Simulation summary

* Mg2Hg (Pnma): DFT-PBEsol volume 20.8 Å³/atom; vs experimental value: volume 21.05 Å³/atom (diffraction)
* BaAuSi (P213): DFT-r2SCAN volume 26.5 Å³/atom
* Ca2NdTaO6 (Pc), temperature: 300, mass of: Nd, mass: 40.1: Boltzmann equation in r2SCAN, with Nd's mass set to 40.1 share of the lattice thermal conductivity that is tunnelling between modes at 300 K by the Boltzmann equation in r2SCAN, with one element's mass changed 34.75 %, share of the heat-carrying phonons' scattering that is by four-phonon collisions at 300 K by the Boltzmann equation in r2SCAN, with one element's mass changed 23.6 %, free path beyond which half of the heat is carried at 300 K by the Boltzmann equation in r2SCAN, with one element's mass changed 17.3 nm, lattice thermal conductivity along a at 300 K by the Boltzmann equation in r2SCAN, with one element's mass changed 2.15 W/(m K), lattice thermal conductivity along b at 300 K by the Boltzmann equation in r2SCAN, with one element's mass changed 2.05 W/(m K), lattice thermal conductivity along c at 300 K by the Boltzmann equation in r2SCAN, with one element's mass changed 2.25 W/(m K)
* CuMgInTe3 (C2221), temperature: 300, mass of: Mg, mass: 89.0: Boltzmann equation in r2SCAN, with Mg's mass set to 89 share of the lattice thermal conductivity that is tunnelling between modes at 300 K by the Boltzmann equation in r2SCAN, with one element's mass changed 2.48 %, share of the heat-carrying phonons' scattering that is by four-phonon collisions at 300 K by the Boltzmann equation in r2SCAN, with one element's mass changed 16.2 %, free path beyond which half of the heat is carried at 300 K by the Boltzmann equation in r2SCAN, with one element's mass changed 134.9 nm, lattice thermal conductivity along a at 300 K by the Boltzmann equation in r2SCAN, with one element's mass changed 5.16 W/(m K), lattice thermal conductivity along b at 300 K by the Boltzmann equation in r2SCAN, with one element's mass changed 6.29 W/(m K), lattice thermal conductivity along c at 300 K by the Boltzmann equation in r2SCAN, with one element's mass changed 6.53 W/(m K)
* Th3In (Pm-3m), (110) facet: r2SCAN+rVV10 surface energy 1.49 J/m2
* Ge5Te6 (R-3m): r2SCAN+D4 (remark: without scattering by electrons; metallic, and in good metals electrons carry most of the heat; the lattice part leaves out scattering by electrons, so may be too high) electronic thermal conductivity by Wiedemann Franz at 300 K (r2SCAN) 6.90 W/(m K), mean lattice thermal conductivity with one isotope of each element at 300 K by the Boltzmann equation in r2SCAN 1.68 W/(m K), lattice thermal conductivity in r2SCAN with dispersion forces at 300 K in the best direction 2.2 W/(m K)
* pyrophanite (MnTiO3) (R-3): r2SCAN+U (remark: without LO-TO splitting) highest zone-center phonon frequency 676 cm-1; vs experimental value: highest zone-centre phonon 684 cm⁻¹ (ilmenite, ceramic, 300 K, Raman spectroscopy)
* Hf8RuTe6 (Pmmn), (011) surface: DFT-r2SCAN (remark: perhaps lowered by a distortion) surface energy 0.72 J/m2
* Sr2GeSe4 (Ama2), wavelength: 589: HSE06 with independent particles absorption coefficient at 589 nm on HSE06's bands 0 per μm, electronic permittivity by independent particles on HSE06's bands 5.38
* Ge2SeS (Pmc21): DFT-HSE06 computed band gap 1.55 eV; vs experimental value: Ge2SeS (alloy, Pnma): band gap 1.38 eV (polarised absorption and photoreflectance)
* PaCu2In (Fm-3m): DFT-PBEsol resistivity at 300 K of a square wire 8 nm wide, with spin-orbit coupling 31.4 μΩ cm
* CaCu4P3 (P4/mmm), (112) facet: DFT-r2SCAN work function 4.24 eV
* Au4Cd (I4/m): DFT-r2SCAN bulk modulus 136 GPa
* AgTaWO6 (R3): at 0 K, r2SCAN+rVV10 largest clamped Pockels coefficient r 62.91 pm/V, largest clamped n³r 876.9 pm/V, clamped n³r over the permittivity along the field in the best direction 14.90 pm/V
* La2W2N5H (Amm2): DFT-r2SCAN bulk modulus 206 GPa
* Ga2BAs3O12 (P63/m): r2SCANh static dielectric constant 7.2